DFT results

* Ag2ZnO4 in Fd-3m, no. 227: PBEsol volume per atom 12.3 Å³ per atom
* W2CoRh in P1, no. 1, P1-ordered, unlike-pair fraction 67%: r2SCAN volume per atom 13.8 Å³ per atom
* In4NAs3 in Pmm2, no. 25, (001) in-plane biaxial strain of +0.75%: PBEsol volume per atom 24.5 Å³ per atom
* LaCu2BiO2S2 in Cmm2, no. 35: r2SCAN volume per atom 16.5 Å³ per atom
* Pt2SeO in P4/mmm, no. 123: MACE-MPA-0 (machine-learned potential) volume per atom 15.5 Å³ per atom
* P in Pmna: MACE-MPA-0+D3(BJ) (machine-learned potential) (remark: doubtful: it relaxed to a cell whose proportions differ from the given one's by over 8%) volume per atom 15.0 Å³ per atom [measured: P (Cmce): volume 19.03 Å³/atom (293 K, diffraction)]
* NpAlGa in P63/mmc, no. 194: PET-OMat-S (machine-learned potential) volume per atom 18.9 Å³ per atom
* TaRh2Al5 in I4/mmm, no. 139: HSE06 volume per atom 14.6 Å³ per atom
* U2Rh2Sn in P4/mbm, no. 127, (001) in-plane biaxial strain of +3%: PET-OMat-S (machine-learned potential) volume per atom 21.1 Å³ per atom
* La4NbAs2Te in P2/m: HSE06 volume per atom 30.7 Å³ per atom
* Ga4B3As7 in R3m, no. 160, (0001) in-plane biaxial strain of +2%: PBEsol volume per atom 19.3 Å³ per atom
* HfMnIrGe in F-43m, no. 216: HISS volume per atom 14.5 Å³ per atom
* ZnHgSSe in P3m1, no. 156: vdW-DF-C09 volume per atom 23.8 Å³ per atom
* PtNiF2 in R-3m, no. 166, (0001) in-plane biaxial strain of +3.6%: r²SCAN+rVV10 volume per atom 14.8 Å³ per atom
* MgCd2HgSe4 in P3m1, no. 156: PBEsol+D3 volume per atom 27.3 Å³ per atom
* Nb2MoRu4Ag in P4/mmm, no. 123, (001) in-plane biaxial strain of -3%: MACE-MPA-0 (machine-learned potential) (remark: doubtful: it relaxed to a cell whose proportions differ from the given one's by over 8%) volume per atom 15.4 Å³ per atom
* Mn2FeCoC4 in I-4, -1.2% uniaxial strain along [001]: HSE06 (remark: doubtful) volume per atom 10.3 Å³ per atom
* C4H10N2O4 in P212121: rVV10 volume per atom 7.9 Å³ per atom [measured: volume 8.11 Å³/atom (diffraction)]
* CoPt4 in I4/mmm, no. 139: LDA volume per atom 13.9 Å³ per atom
* Ag5Si in Amm2, no. 38, +2% [100] uniaxial strain: SCC-DFTB (tight binding) volume per atom 19.0 Å³ per atom
* SnSi6C7 in Imm2, no. 44: PBEsol volume per atom 11.0 Å³ per atom
* C4H12Ag2N4O8Pt in P21/c, no. 14: r²SCAN+D3(BJ) volume per atom 10.0 Å³ per atom [measured: volume 10.39 Å³/atom (120 K, diffraction)]
* spinel CdIn2O4, at 8 GPa: PBEsol volume per atom 13.2 Å³ per atom [measured: CdIn2O4 (Fd-3m) at ambient pressure: volume 13.75 Å³/atom (diffraction)]
* Ba2PdSe in R-3m, no. 166: r²SCAN+rVV10 volume per atom 35.0 Å³ per atom
* C23H11F5O2S2 in P-1, no. 2, at 2 GPa: r²SCAN+D3(BJ) volume per atom 9.5 Å³ per atom [measured: C23H11F5O2S2 (P-1) at ambient pressure: volume 11.21 Å³/atom (293 K, diffraction)]
* Ge2H4O2SSe in Pc, no. 7, at 4 GPa: r²SCAN+D3(BJ) volume per atom 12.5 Å³ per atom
* Fe2Pd3Ni3 in Pmmm, no. 47, (001) in-plane biaxial strain of -1%: EAM (force field) volume per atom 12.7 Å³ per atom
* RbTaBr3 in P63/mmc: PET-OMat-S (machine-learned potential) volume per atom 31.6 Å³ per atom
* delta-MoN in P63mc, at 20 GPa: PET-MAD-S 1.6 (machine-learned potential) volume per atom 9.4 Å³ per atom [measured: MoN (P63mc) at ambient pressure: volume 10.01 Å³/atom (diffraction)]
* CsSbTe2 in R3m, no. 160: PET-OMat-S (machine-learned potential) volume per atom 40.7 Å³ per atom
* TiCuB in P-3m1, no. 164: r2SCAN volume per atom 11.6 Å³ per atom
* URhAl in P-62m, no. 189: r2SCAN (remark: doubtful) volume per atom 18.8 Å³ per atom [measured: volume 18.79 Å³/atom (diffraction)]